Simulation summary

compound	space group	case	method	remark	theoretical bandgap [eV]	expt.
Cd3Hg2S4Te	Imm2	+3% biaxial strain in the (100) plane	r2SCAN	-	0.00	-
SiC	No. 187	+1% uniaxial deformation along [11-20], cell otherwise fixed	LDA	-	1.42	unstrained SiC (phase not stated): band gap 2.3 eV (298 K, one of two polymorphs)
gamma2′-AuCd	-	at the lattice parameters of ZrAu	HSE06	-	0.00	-
TiCa2GeO6	No. 225	-	M06-2X	-	8.14	-
Mo3GeSi2	P4/mmm	-	PBEsol	-	0.00	-
Fe9Ge	No. 12	at a pressure of 20 GPa	HSE06	-	0.00	-
Zr3HfSc	No. 8	+2.4% equibiaxial strain in (001), other strain components zero	r2SCAN+rVV10+SOC	-	0.00	-
L10 FeNi	No. 123	under +1.2% shear between [001] and [100]	HISS	doubtful: it relaxed to a cell whose proportions differ from the given one's by over 8%	0.00	-
Nb2ScYGe2	No. 99	-	HSE06	-	0.00	-
Ru2O3	No. 15	-	SCAN	-	0.00	-
ReW2Ta2	No. 107	-	MS-B86bl	-	0.00	-
NaAlSe2	I4/mcm	-	DD-r2SCANH	-	4.01	-
ordered Ge0.75Si0.25O2	No. 148	-	HSE06	-	3.64	-
GaSi5	No. 164	-	HSE06	-	0.00	-
HfMoGe	Pnma	+0.5% uniaxial strain along [010]	PBEsol	-	0.00	-
Ga5PAs4	I-4m2	-	HSE06	-	1.55	GaP0.2As0.8 (alloy, F-43m): band gap 1.65 eV (300 K, direct, electroreflectance)
BiSn2Ca	No. 123	-	HSE06	-	0.00	-
MnFe2ZnN	P4/mmm	+2% biaxial strain in the (110) plane	PBEsol	-	0.00	-
Al3CuLa	No. 42	-	MS-PBEl	-	0.00	-
Mg4KSb3	No. 166	-	HSE06	-	1.19	-
SnZrRa2O6	No. 225	(001) plane strained biaxially by +2%	r2SCAN	-	4.08	-
In3NPAs	No. 156	at a pressure of 2 GPa	HSE06	-	0.00	-
Ba2SrH3O3Br3	R3	-	r2SCAN+D3(BJ)	-	4.86	-
GaInCuNaTe4	No. 82	at the lattice parameters of AgCuInGaTe4	HSE06	-	1.59	-
Mg2NF	No. 141	-	vdW-DF-C09	-	1.98	-
BaCa2Te3	No. 164	at the lattice parameters of Ca2PbTe3	TASK	-	2.43	-
Lu7InO12	Pm	on the lattice of Sc7InO12	r2SCAN0	-	5.62	-
ZnPbSn2SeTe3	No. 38	-	HSE06	-	0.22	-
TaNbAsP	Pmm2	-1% biaxial strain in the (001) plane	HSE06	-	0.00	-
Al2GaZr	No. 139	at a pressure of 15 GPa	r2SCAN	-	0.00	-
AlInZnZr	No. 47	-	HSE12s	-	0.00	-
Ag2CdSiS4	Pmn21	-	HSE06	-	2.25	band gap 2.56 eV (powder, diffuse reflectance)